Simulation summary

When cubic calcium metasilicate perovskite (space group Pm-3m, no. 221) is calculated with r²SCAN (remark: without LO-TO splitting), the highest Γ-point phonon frequency is 739 cm⁻¹.
We ran PBEsol on ordered ScSb0.5As0.5 (space group P4/mmm, no. 123) and found that its D(E) averaged from about 0.4 eV below to about 0.4 eV above EF is 0.181 states/eV per atom, its polycrystalline shear modulus in the Voigt-Reuss-Hill approximation is 45.10 GPa, its E_VRH is 113.9 GPa, its maximum zone-centre phonon frequency ω_max of the modelled cell is 271.9 cm⁻¹, its energy relative to the composition-weighted average of ScSb and ScAs in their Fm-3m forms is 63.66 meV atom⁻¹ and its Poisson's ratio (Hill) is 0.263.
When MgLiVO4 (space group Cmcm) is calculated with r2SCAN+D3(BJ)-ATM, the calculated band gap is 3.8 eV. In the lab, it shows a band gap of 3.43 eV (powder, UV-Vis diffuse reflectance).
We ran r²SCAN on Pb2BaTe3 (space group Immm, no. 71) and found that its V/N is 38 A^3/atom.